DFT results

formula	symmetry	case	lab value	method	remark	result
Cu2CdSnS3Se	P1, triclinic	-	-	DFT-HSE06	-	computed E_gap 1.0 eV
ordered In0.25Ga0.375Al0.375As	P3m1, trigonal	ordered P3m1 structure with 30% unlike-atom pairs	-	DFT-HSE06	-	computed Eg (direct) 0.955 eV; configurational energy relative to the ordered P3m1 structure containing 20% unlike pairs 0.046 meV atom⁻¹
BeZnSi2As4	I-42m	-	-	PBEsol+D3	-	E_f -0.2 eV atom⁻¹
Cs2CoF6	Fm-3m, cubic	-	-	DFT-r2SCAN	-	E_f -2.5 eV atom⁻¹
CsCl-type LaP	-	-	-	DFT-r2SCAN	doubtful	mean magnitude of the group velocity on the Fermi surface 3.844 10⁵ m/s
Zr4MoN4	I4/m, tetragonal	(001) biaxial strain, ε = -1.5%	-	PBEsol+DMFT	-	largest lasting magnetic moment of any d shell in the paramagnetic regime 0.132 Bohr magnetons; largest instantaneous d-shell moment m_inst 1.720 Bohr magnetons; quasi-particle mass in units of the bare band mass 1.080
AlB2-type CrB2	P6/mmm, hexagonal	-	ordered moment 0.5 μB (for Cr, in a cycloidal order, by neutron scattering, on a very thin sample)	BLYP	-	average DOS within approximately ±0.2 eV of the Fermi level 0.673 states/eV per atom; mean magnitude of the group velocity on the Fermi surface 3.017 10⁵ m/s; near-EF spin polarization 49.87 %; maximum site-projected spin moment 1.516 Bohr magnetons
SnMoS4	Cm, monoclinic	cell parameters taken from SnMoSe4	-	DFT-HSE06	-	average DOS within approximately ±0.2 eV of the Fermi level 0.188 states/eV per atom
MgHg5S2Te4	P3m1	-1.2% biaxial strain in the (0001) plane	-	PET-MAD-S 1.6+D3(BJ) (machine-learned potential)	-	mean atomic volume 31 Å³/atom
CaPd4In2Sn	R-3m, rhombohedral	-	-	DFT-PBEsol	-	average DOS within approximately ±0.2 eV of the Fermi level 0.338 states/eV per atom
LaZrN2	R-3m, rhombohedral	-	-	DFT-HSE06	-	average DOS within approximately ±0.2 eV of the Fermi level 0.222 states/eV per atom; mean magnitude of the group velocity on the Fermi surface 8.709 10⁵ m/s
PdSe2	P2_1/c, monoclinic	-	-	rVV10	-	d_min(Pd–first shell) 2.512 Å; d_max from Pd to its first coordination shell 2.516 Å
TiRuNi2Si5	P3m1, trigonal	-	-	DFT-r2SCAN	-	mean atomic volume 14 Å³/atom
Mg6Ir2Ag	P-3m1, trigonal	-	-	DFT-r2SCAN	-	length of lattice vector a 4.558 Å; unit-cell edge length c 8.488 Å; calculated density 6.937 g cm⁻³; mean nearest-neighbor separation 2.686 Å
Na2Zn2GeSn	P-6m2	-	-	r2SCAN+SOC	-	average DOS within approximately ±0.2 eV of the Fermi level 0.316 states/eV per atom
FeVAs2O8F2	P-1, triclinic	-	-	DFT-HSE06	-	magnetic moment per atom 0.4 μB/atom